DFT results

With r²SCAN+rVV10, we obtain for hexagonal NaW3Te3 in P63/m a pressure coefficient of the highest zone-center phonon frequency of 0.15 cm⁻¹ per GPa, a Gruneisen parameter of the highest-frequency Gamma-point phonon of 0.02, a Raman pressure coefficient ∂ω/∂p (highest-frequency Raman line) of 0.15 cm⁻¹ per GPa, a lowest mode Grüneisen parameter among Γ-point phonons above 50 cm⁻¹ of 0.02, a bulk modulus K under hydrostatic loading of 33 GPa and a highest Γ-point phonon frequency without LO–TO splitting of 227 1/cm. Calculations on Sc3Re2Ge3 in P63/mcm with r2SCAN yield a pressure coefficient of the highest zone-center phonon frequency of 3.52 cm⁻¹ per GPa, a Gruneisen parameter of the highest-frequency Gamma-point phonon of 1.67, a Raman pressure coefficient ∂ω/∂p (highest-frequency Raman line) of 3.29 cm⁻¹ per GPa, a lowest mode Grüneisen parameter among Γ-point phonons above 50 cm⁻¹ of 0.97, a bulk modulus K under hydrostatic loading of 153 GPa and a highest Γ-point phonon frequency without LO–TO splitting of 322 1/cm. With r2SCAN, we obtain for orthorhombic GeRuO4 in Cmmm a pressure coefficient of the highest zone-center phonon frequency of 5.48 cm⁻¹ per GPa, a Gruneisen parameter of the highest-frequency Gamma-point phonon of 1.75, a Raman pressure coefficient ∂ω/∂p (highest-frequency Raman line) of 5.48 cm⁻¹ per GPa, a lowest mode Grüneisen parameter among Γ-point phonons above 50 cm⁻¹ of -4.16, a bulk modulus K under hydrostatic loading of 259 GPa and a highest Γ-point phonon frequency without LO–TO splitting of 812 1/cm. Calculations on hexagonal Ni5Ge3 in P63/mcm with r2SCAN yield a pressure coefficient of the highest zone-center phonon frequency of 5.56 cm⁻¹ per GPa, a Gruneisen parameter of the highest-frequency Gamma-point phonon of 2.39, a Raman pressure coefficient ∂ω/∂p (highest-frequency Raman line) of 3.27 cm⁻¹ per GPa, a lowest mode Grüneisen parameter among Γ-point phonons above 50 cm⁻¹ of -1.35, a bulk modulus K under hydrostatic loading of 145 GPa and a highest Γ-point phonon frequency without LO–TO splitting of 339 1/cm. With r2SCAN, we obtain for Tm5H4F11 in P-3m1 a pressure coefficient of the highest zone-center phonon frequency of 40.19 cm⁻¹ per GPa, a Gruneisen parameter of the highest-frequency Gamma-point phonon of 1.65, a frequency–pressure slope of the highest-lying Raman line of 40.19 cm⁻¹ per GPa, a lowest mode Grüneisen parameter among Γ-point phonons above 50 cm⁻¹ of -0.23, a bulk modulus K under hydrostatic loading of 74 GPa and a highest Γ-point phonon frequency without LO–TO splitting of 1798 1/cm. With r2SCAN, we obtain for MnP-type NiSi in Pnma a pressure coefficient of the highest zone-center phonon frequency of 3.33 cm⁻¹ per GPa, a Gruneisen parameter of the highest-frequency Gamma-point phonon of 1.43, a Raman pressure coefficient ∂ω/∂p (highest-frequency Raman line) of 3.33 cm⁻¹ per GPa, a lowest mode Grüneisen parameter among Γ-point phonons above 50 cm⁻¹ of 1.07, a bulk modulus K under hydrostatic loading of 177 GPa and a highest Γ-point phonon frequency without LO–TO splitting of 414 1/cm. In the lab, NiSi (Pnma) shows a highest zone-centre phonon of 398 cm⁻¹ (film, Raman scattering at room temperature). Calculations on orthorhombic LaWB4 in Pbam with r2SCAN yield a pressure coefficient of the highest zone-center phonon frequency of 4.15 cm⁻¹ per GPa, a Gruneisen parameter of the highest-frequency Gamma-point phonon of 0.99, a Raman pressure coefficient ∂ω/∂p (highest-frequency Raman line) of 4.15 cm⁻¹ per GPa, a lowest mode Grüneisen parameter among Γ-point phonons above 50 cm⁻¹ of 0.83, a bulk modulus K under hydrostatic loading of 202 GPa and a highest Γ-point phonon frequency without LO–TO splitting of 850 1/cm. Calculations on tetragonal Ti2Co4BeSi in I41/amd with r2SCAN yield a pressure coefficient of the highest zone-center phonon frequency of 3.82 cm⁻¹ per GPa, a Gruneisen parameter of the highest-frequency Gamma-point phonon of 1.51, a Raman pressure coefficient ∂ω/∂p (highest-frequency Raman line) of 3.82 cm⁻¹ per GPa, a lowest mode Grüneisen parameter among Γ-point phonons above 50 cm⁻¹ of 0.94, a bulk modulus K under hydrostatic loading of 190 GPa and a highest Γ-point phonon frequency without LO–TO splitting of 481 1/cm.